First-principles data

Calculations on trigonal W4S3Se5 [P3m1, trigonal] (+2% biaxial strain in the (0001) plane) with GFN1-xTB (tight binding) yield a V/N of 18.7 Å^3/atom. Calculations on trigonal CaGaAl2As [P3m1, trigonal] with GGA-PBE yield a V/N of 22.4 Å^3/atom. Calculations on orthorhombic BiPO4 (bismuth phosphate) [Cmmm, orthorhombic] with GGA-PBEsol yield a V/N of 11.6 Å^3/atom. Measurements on BiPO4 (P21/m) find a volume of 13.44 Å³/atom (diffraction). With PET-OMat-S (machine-learned potential), we obtain for Pb2Zn2SeSTe2 [P3m1] a V/N of 34.0 Å^3/atom. Calculations on monoclinic HfTiGeSi3 [C2, monoclinic] (-0.5% uniaxial strain along [100]) with GGA-PBEsol yield a V/N of 15.2 Å^3/atom. With MACE-MPA-0 (machine-learned potential), we obtain for orthorhombic NbW [Cmme, orthorhombic] a V/N of 17.1 Å^3/atom. With MACE-MPA-0 (machine-learned potential), we obtain for tetragonal Ba2HfO4 [I4/mmm, tetragonal] a V/N of 17.2 Å^3/atom. Calculations on Ag3SnP7 [P21/m] (+2% biaxial strain in the (001) plane) with PET-MAD-S 1.6 (machine-learned potential) yield a V/N of 20.8 Å^3/atom. Measurements on unstrained Ag3SnP7 (P21/m) find a volume of 19.82 Å³/atom (diffraction).